[HSE06+D3(BJ)] Al4Se3S3 (space group Cm), -0.5% uniaxial strain along [001]: volume = 20.2 Å³ per atom
[HSE06] YAsO4 (space group I41/a), on the lattice of ScAsO4 (remark: without LO-TO splitting): top optical phonon = 933 cm⁻¹ [expt.: unstrained YAsO4 (I41/amd): highest zone-centre phonon = 896 cm⁻¹ (Raman)]
[rMS-RPBEl] LaLuV₂O₈ (space group #119), (001) in-plane biaxial strain of +0.5%: calculated smallest direct gap = 3.231 eV
[PBEsol] TiCo₄Al₃ (space group #139): net moment = 0.11 μB per atom
[BLYP] LiHfRhPb (space group F-43m) (remark: doubtful): mean electronic relative permittivity = 22.71, long-wavelength refractive index (mean over directions) = 4.766
[WC] HfTiWN₃ (space group #107): calculated band gap = 0.00 eV
[r2SCAN] Ta₂Hf₅ (space group #139): energy of formation = 0.11 eV per atom
[PBEsol] 2H beta-CuCNS (remark: without LO-TO splitting): top optical phonon = 2200 cm⁻¹ [expt.: CuCNS (3-layer polytype, R3m): highest zone-centre phonon = 2173 cm⁻¹ (powder, Raman)]
[r²SCAN+D3(BJ)-ATM] Al₃InP₃As (space group #25): static permittivity = 10.3
[r2SCAN] nickel diarsenide (space group #15): volume = 17.6 Å³ per atom [expt.: NiAs2 (Pnnm): volume = 16.29 Å³/atom (diffraction)]
[PBEsol] PbGe₂ (space group #141): volume = 28.5 Å³ per atom
[PBEsol] BaSrAgBi (space group #216), at a pressure of 4 GPa: lowest optical phonon at the zone centre (negative if imaginary) = 64.06 cm⁻¹